In the lab, Sr2NI (R-3m) shows a volume of 26.69 Å³/atom (150 K, diffraction). We ran r2SCAN+rVV10 on Sr₂NI (space group P3̄m1, trigonal) and found that its volume is 26.5 Å³ per atom. We ran r2SCAN+rVV10 on Na2AuBi (space group P63/mmc) and found that its volume is 25.1 Å³ per atom. We ran r²SCAN on RePt (space group P4/mmm) and found that its volume is 14.8 Å³ per atom. We ran r2SCAN+rVV10 on NaTl₃Se₄ (space group Cccm, orthorhombic) and found that its volume is 26.9 Å³ per atom. We ran r2SCAN+rVV10 on K₄MgAs₂ (space group R3̄m, rhombohedral) and found that its volume is 38.2 Å³ per atom. As measured, CdO (Fm-3m) has a volume of 12.94 Å³/atom (diffraction). We ran r²SCAN on CdO (space group P4₂/mnm, tetragonal) and found that its volume is 17.0 Å³ per atom. When Ir₄SnSi₂ (space group I4/mcm, tetragonal) is calculated with r²SCAN, the volume is 15.9 Å³ per atom. When Zr₃Tc₂Zn (space group P3̄m1, trigonal) is calculated with PBE, the volume is 18.0 Å³ per atom. We ran r²SCAN on KOsO3 (space group Pm-3m) and found that its volume is 11.8 Å³ per atom. When Y₂Tl₅O₂ (space group I4/mmm, tetragonal) is calculated with r2SCAN+rVV10, the volume is 22.9 Å³ per atom. When NaAgY2S4 (space group R-3m) is calculated with r²SCAN, the volume is 22.1 Å³ per atom. When Lu₄C₃ (space group I4̄3d, cubic) is calculated with r²SCAN, the volume is 15.6 Å³ per atom.